DFT results

At the PET-MAD-S 1.6 (machine-learned potential) level, TaTiAl6 in P-6m2 shows an elastic constant C44 of 46.56 GPa. According to MACE-MPA-0 (machine-learned potential), ordered YIn0.5Ga0.5O3 in P-6m2 has an elastic constant C44 of 85.33 GPa, a Voigt-Reuss-Hill Poisson ratio ν_VRH of 0.322, a longitudinal wave velocity of the polycrystalline aggregate of 6.574 km/s, a transverse wave speed cT in a polycrystalline solid of 3.372 km/s and a Debye temperature from elastic constants of 469.6 K. At the DFT-PBEsol level, Pd shows an elastic constant C44 of 77.84 GPa, a Voigt-Reuss-Hill Poisson ratio ν_VRH of 0.381, a longitudinal wave velocity of the polycrystalline aggregate of 4.784 km/s, a transverse wave speed cT in a polycrystalline solid of 2.097 km/s and a Debye temperature from elastic constants of 288.5 K. When it is measured, the C44 is 71.2 GPa (0 K, low-temperature limit), the Poisson's ratio is 0.393 (polycrystal, 291 K, pure, cast), the longitudinal speed of sound is 4.599 km/s (298 K, quasi-isotropic), the transverse speed of sound is 1900 m/s (fcc) and the Debye temperature is 275 K (fcc, calorimetric, approximate). According to PET-OMat-S (machine-learned potential), NbFeZn2 in P4/mmm has an elastic constant C44 of 94.79 GPa, a Voigt-Reuss-Hill Poisson ratio ν_VRH of 0.320, a longitudinal wave velocity of the polycrystalline aggregate of 4.958 km/s, a transverse wave speed cT in a polycrystalline solid of 2.552 km/s and a Debye temperature from elastic constants of 347.8 K. According to MACE-MPA-0 (machine-learned potential), AuCuSb in P4/nmm (remark: doubtful: it relaxed to a cell whose proportions differ from the given one's by over 8%) has an elastic constant C44 of 18.30 GPa. At the MACE-MPA-0 (machine-learned potential) level, C5Si7 in P3m1 shows an elastic constant C44 of 78.45 GPa, a Voigt-Reuss-Hill Poisson ratio ν_VRH of 0.226, a longitudinal wave velocity of the polycrystalline aggregate of 9.311 km/s, a transverse wave speed cT in a polycrystalline solid of 5.539 km/s and a Debye temperature from elastic constants of 801.3 K. At the MACE-MPA-0 (machine-learned potential) level, Tl3I2Br in P-6m2 shows an elastic constant C44 of 8.28 GPa. At the PET-MAD-S 1.6+D3(BJ) (machine-learned potential) level, HfGeS3Se in P3m1 shows an elastic constant C44 of 7.89 GPa. At the MACE-MPA-0 (machine-learned potential) level, YInN2 in P4/mmm shows an elastic constant C44 of 85.98 GPa, a Voigt-Reuss-Hill Poisson ratio ν_VRH of 0.244, a longitudinal wave velocity of the polycrystalline aggregate of 6.272 km/s, a transverse wave speed cT in a polycrystalline solid of 3.649 km/s and a Debye temperature from elastic constants of 500.0 K. According to SevenNet-l3i5 (machine-learned potential), Ti2Nb3WN6 in P3m1 has an elastic constant C44 of 25.72 GPa. At the PET-OMat-S (machine-learned potential) level, Ta2Mo3CN4 in P3m1 shows an elastic constant C44 of 163.3 GPa, a Voigt-Reuss-Hill Poisson ratio ν_VRH of 0.270, a longitudinal wave velocity of the polycrystalline aggregate of 7.226 km/s, a transverse wave speed cT in a polycrystalline solid of 4.055 km/s and a Debye temperature from elastic constants of 612.4 K. According to PET-OMAD-S (machine-learned potential), Hf2Si2PBr in P4mm (on the lattice of Hf2Si2PCl) has an elastic constant C44 of 103.6 GPa. According to PET-OMat-S (machine-learned potential), BeCd2Te3 in P3m1 has an elastic constant C44 of 14.87 GPa, a Voigt-Reuss-Hill Poisson ratio ν_VRH of 0.320, a longitudinal wave velocity of the polycrystalline aggregate of 3.336 km/s, a transverse wave speed cT in a polycrystalline solid of 1.718 km/s and a Debye temperature from elastic constants of 181.1 K. According to SevenNet-l3i5 (machine-learned potential), WGeV in I4mm has an elastic constant C44 of 59.38 GPa, a Voigt-Reuss-Hill Poisson ratio ν_VRH of 0.384, a longitudinal wave velocity of the polycrystalline aggregate of 4.446 km/s, a transverse wave speed cT in a polycrystalline solid of 1.927 km/s and a Debye temperature from elastic constants of 264.9 K. At the PET-MAD-S 1.6 (machine-learned potential) level, SnGe in P-3m1 shows an elastic constant C44 of 19.72 GPa, a Voigt-Reuss-Hill Poisson ratio ν_VRH of 0.303, a Vickers hardness predicted by an empirical model of 3.253 GPa, a longitudinal wave velocity of the polycrystalline aggregate of 3.758 km/s, a transverse wave speed cT in a polycrystalline solid of 1.999 km/s and a Debye temperature from elastic constants of 215.3 K. According to PET-MAD-S 1.6 (machine-learned potential), LiAgCl2 in R-3m has an elastic constant C44 of 15.08 GPa, a Voigt-Reuss-Hill Poisson ratio ν_VRH of 0.336, a longitudinal wave velocity of the polycrystalline aggregate of 3.824 km/s, a transverse wave speed cT in a polycrystalline solid of 1.901 km/s and a Debye temperature from elastic constants of 236.7 K. According to PET-OMAD-S (machine-learned potential), ordered Ga0.5Al0.5P in R3m has an elastic constant C44 of 32.83 GPa. At the PET-OMat-S (machine-learned potential) level, ZrTa5C6 in P-3m1 shows an elastic constant C44 of 214.9 GPa, a Voigt-Reuss-Hill Poisson ratio ν_VRH of 0.241, a longitudinal wave velocity of the polycrystalline aggregate of 6.457 km/s, a transverse wave speed cT in a polycrystalline solid of 3.774 km/s and a Debye temperature from elastic constants of 552.3 K. At the PET-OMat-S (machine-learned potential) level, MgLuIn3Zn3 in P-4m2 shows an elastic constant C44 of 13.82 GPa. At the PET-OMat-S (machine-learned potential) level, ordered NiZnSb0.5As0.5 in P4mm shows an elastic constant C44 of 46.15 GPa. At the PET-OMAD-S+D3(BJ) (machine-learned potential) level, MgCdZnTe3 in P3m1 shows an elastic constant C44 of 11.42 GPa. At the PET-MAD-S 1.6 (machine-learned potential) level, ordered Hg0.75Zn0.25Se0.25Te0.75 in R3m shows an elastic constant C44 of 6.48 GPa, a Voigt-Reuss-Hill Poisson ratio ν_VRH of 0.381, a longitudinal wave velocity of the polycrystalline aggregate of 2.791 km/s, a transverse wave speed cT in a polycrystalline solid of 1.225 km/s and a Debye temperature from elastic constants of 129.5 K. At the SevenNet-l3i5+D3(BJ) (machine-learned potential) level, AlNO4 in I-4 shows an elastic constant C44 of 25.68 GPa. According to PET-OMAD-S (machine-learned potential), TiHfCN in P4/mmm has an elastic constant C44 of 141.9 GPa.